Calculated properties

Within r²SCAN, CeRuSn in C2/m is found to have a magnetic moment of 0.00 μB/atom. As measured, it has a saturation moment per atom of 0.2367 μB (monoclinic CeCoAl-type 3c superstructure, single crystal, along c, 1.8 K, vibrating sample magnetometry).

Within r²SCAN+rVV10, AcCdHSn in P3m1 is found to have a magnetic moment of 0.00 μB/atom.

AgSiAsTe in Pca21 was studied in r²SCAN, where its magnetic moment equals 0.00 μB/atom.

La7Sb5Sn2 in I4/mmm was studied in r²SCAN+rVV10, where its magnetic moment equals 0.00 μB/atom.

Within r²SCAN, Al2Mg6Rh in P-62m is found to have a magnetic moment of 0.00 μB/atom.

Fe2IrOs in Fm-3m was studied in r²SCAN, where its magnetic moment equals 0.00 μB/atom.

Within r²SCAN+rVV10, rock salt RaSe in Fm-3m is found to have a magnetic moment of 0.00 μB/atom.

Within HSE06, BiNb2O7Rb in Pmc2_1 is found to have a magnetic moment of 0.00 μB/atom.

Within r²SCAN+rVV10, AgCdITe in Cc is found to have a magnetic moment of 0.00 μB/atom.

Within r²SCAN, natrolite (Na2Al2Si3O10·2H2O) is found to have a magnetic moment of 0.00 μB/atom.

Within r²SCAN+rVV10, NaCu2TaSe4 in P-42m is found to have a magnetic moment of 0.00 μB/atom.

Within r²SCAN, BPt3Tc5 in Cm is found to have a magnetic moment of 0.00 μB/atom.

PbS2Sr in R-3m was studied in r²SCAN+rVV10, where its magnetic moment equals 0.00 μB/atom.

AgBrCl in P-1 was studied in LDA, where its magnetic moment equals 0.00 μB/atom.

Within r²SCAN, Co2Ge3Mg3 in Cmcm is found to have a magnetic moment of 0.00 μB/atom.

Within r²SCAN+rVV10, SrZnSi2 in Cmcm is found to have a magnetic moment of 0.00 μB/atom.

Within r²SCAN, orthorhombic perovskite GaLaO3 is found to have a magnetic moment of 0.00 μB/atom.

Within GGA-PBE, BaBi2Li2 in I4/mmm is found to have a magnetic moment of 0.00 μB/atom.

Within GGA-PBEsol, Pd5Se6Tl2 in P-3m1 is found to have a magnetic moment of 0.00 μB/atom.

Within r²SCAN+rVV10, AsCsO2 in Ama2 is found to have a magnetic moment of 0.00 μB/atom.

Ge2Li3Pd2Zn in P-4m2 was studied in r²SCAN, where its magnetic moment equals 0.00 μB/atom.

N3TiZr2 in I4/mmm was studied in GGA-PBE, where its magnetic moment equals 0.00 μB/atom.

Li3CuS2 in Ibam was studied in r²SCAN+rVV10, where its magnetic moment equals 0.00 μB/atom.

Within optB86b-vdW, F6NOP in R3 is found to have a magnetic moment of 0.00 μB/atom.

GaAl4 in Cmcm was studied in GGA-PBEsol, where its magnetic moment equals 0.00 μB/atom.

CaS2Sn in I4_1/amd was studied in vdW-DF3-opt2, where its magnetic moment equals 0.00 μB/atom.

Within r²SCAN, B2CoIr in P-6m2 is found to have a magnetic moment of 0.00 μB/atom.

CuSe in P-6m2 was studied in r²SCAN, where its magnetic moment equals 0.00 μB/atom.

Within r²SCAN, NbO(PO4) in C2/m is found to have a magnetic moment of 0.00 μB/atom.

Within GGA-PBE, Al2MgRh in P4_2/mnm is found to have a magnetic moment of 0.00 μB/atom.

Within optB86b-vdW, PPbSi in P-3m1 is found to have a magnetic moment of 0.00 μB/atom.

Li4P in P-6m2 was studied in r²SCAN, where its magnetic moment equals 0.18 μB/atom.